PBE predicts that CrB-type ScSi has a volume of 18 Å³/atom.
PBE gives C15 TaCo2 (space group Fd-3m, #227) a volume of 13 Å³/atom. When TaCo2 (Fd-3m) is measured, the volume is 12.59 Å³/atom (diffraction).
r²SCAN+D4 predicts that rock-salt LaTe (space group Fm-3m, #225) has a volume of 34 Å³/atom. When it is measured, the volume is 32.91 Å³/atom (diffraction).
HSE06 predicts that orthorhombic BaSi2O5 (space group Pnma, #62) has a volume of 15 Å³/atom. In the lab, it shows a volume of 15.05 Å³/atom (diffraction).